DFT results

With GGA-PBEsol, we obtain for CaLu2O4 [Fd-3m] a computed energy gap of 3.6 eV.

Calculations on Sc2Zr2O7 [Fd-3m, no. 227] with GGA-PBEsol yield a computed energy gap of 1.7 eV.

Experimentally, unstrained SiO2 (amorphous, fused silica) has a band gap of 9.0 eV (298 K). With GGA-PBEsol, we obtain for silica (SiO2) [P6322, no. 182] (-1% uniaxial strain along [1-100]) a computed energy gap of 5.5 eV.

With DD-PBE0, we obtain for Mg2HgCdSe4 [P3m1, no. 156] a computed energy gap of 1.3 eV.

Calculations on C4H7BrClNS2 [Cc, no. 9] (at 0.5 GPa) with r²SCAN+D3(BJ) yield a computed energy gap of 2.5 eV.

With PBEsol+DMFT, we obtain for Mg2HfZrCo2Ga2 [P-4m2, no. 115] (on the lattice of Mg2HfZrRh2Ga2) a computed energy gap of 0.0 eV.

Calculations on CH4N2O [Pnma, no. 62] with GW (G0W0 from HSE06) yield a computed energy gap of 8.4 eV.

With B3LYP, we obtain for CsMgP [P4/nmm, no. 129] a computed energy gap of 2.5 eV.

With HSE06+D3, we obtain for AsCl3 [R-3] a computed energy gap of 5.1 eV.

With HSE06+D3(BJ), we obtain for C12H32N2O9 [C2, no. 5] a computed energy gap of 6.8 eV.

Experimentally, unstrained Al2Te3 (phase not stated) has a band gap of 2.4 eV. Calculations on Al2Te3 [I41md] (+3.6% uniaxial strain along [110]) with HSE yield a computed energy gap of 2.4 eV.

Calculations on Ba2FePbO6 [Fm-3m] (at 3 GPa) with r²SCAN (remark: not the ground state) yield a computed energy gap of 0.0 eV.

With HISS+SOC, we obtain for Pd6AuPt [P4/mmm, no. 123] a computed energy gap of 0.0 eV.

Calculations on KLaZrSnO6 [P-42c, no. 112] with HSE yield a computed energy gap of 4.9 eV.

With BEEF-vdW, we obtain for PdInF6 [P-1, no. 2] (+2.4% uniaxial strain along [100]) a computed energy gap of 0.0 eV.

With DSH, we obtain for Na3TeF [Pm-3m, no. 221] a computed energy gap of 3.9 eV.

Experimentally, MoSe2 (3-layer polytype, R3m) has an optical gap of 1.4 eV (nanostructure, 2 layers, 4 K, photoluminescence). Calculations on 3R-MoSe2 [R3m] (-1% uniaxial strain along [0001]) with r²SCAN+D3(BJ) yield a computed energy gap of 0.9 eV.

With DD-RSH-CAM, we obtain for indium niobate (InNbO4) [P2/c, no. 13] (+2% biaxial strain in the (001) plane, other dimensions held) a computed energy gap of 5.6 eV.

Calculations on Ti2Ru2CoCuAl2 [P-4m2, no. 115] (P-4m2 order with 100% unlike pairs) with HSE yield a computed energy gap of 0.0 eV.

With LDA, we obtain for GeSeTe [P21/m, no. 11] a computed energy gap of 0.0 eV.

With r²SCAN-L, we obtain for Mg4Zn3CdSe8 [C2, no. 5] (+4.5% uniaxial strain along [001]) a computed energy gap of 2.0 eV.

With HSE06@PBE, we obtain for Cs3Cl2Br [P-6m2] (+1.6% uniaxial strain along [0001], other dimensions held) a computed energy gap of 5.6 eV.

With HSE, we obtain for SnHg3Se4 [I4/mmm, no. 139] a computed energy gap of 0.0 eV.

With LDA, we obtain for SbPTe3 [C2/m, no. 12] (on the lattice of SbAsTe3) a computed energy gap of 0.0 eV.